Simulation summary

Y-Rh-In compound Y2Rh3In (R-3m, No. 166) by r²SCAN => shear elastic modulus 47 GPa, elastic modulus 126 GPa
SnBi (I-4m2) by r²SCAN+rVV10 => shear elastic modulus 15 GPa, elastic modulus 42 GPa
lanthanum yttrium manganese silicide (LaY3Mn4Si4) (P4mm, No. 99) by r²SCAN => shear elastic modulus 58 GPa, elastic modulus 140 GPa
potassium aluminum antimonide (KAlSb4) (Pnma, No. 62) by r²SCAN+rVV10 => shear elastic modulus 18 GPa, elastic modulus 44 GPa
1T-TiSe2 (P-3m1) by r²SCAN+D4 => shear elastic modulus 23 GPa, elastic modulus 56 GPa
lanthanum iridium oxide (La5Ir2O12) (C2/m, No. 12) by r²SCAN => shear elastic modulus 54 GPa, elastic modulus 145 GPa
magnesium iridium oxide (MgIrO4) (Cmmm, No. 65) by r²SCAN => shear elastic modulus 78 GPa, elastic modulus 202 GPa
cinnabar-type HgSe by r²SCAN+rVV10 => shear elastic modulus 14 GPa, elastic modulus 36 GPa; vs measured: HgSe (F-43m): shear modulus = 14.8 GPa (isotropic average of measured elastic constants)
Li-Ca-In compound LiCa3In (Cmcm, No. 63) by r²SCAN => shear elastic modulus 19 GPa, elastic modulus 45 GPa
hafnium platinum carbide (Hf6PtC4) (C2/m, No. 12) by r²SCAN => shear elastic modulus 110 GPa, elastic modulus 276 GPa
potassium nickel phosphide (K2NiP2) (Cmcm, No. 63) by r²SCAN => shear elastic modulus 16 GPa, elastic modulus 40 GPa
NaGeN (P63mc, No. 186) by r²SCAN+rVV10 => shear elastic modulus 57 GPa, elastic modulus 139 GPa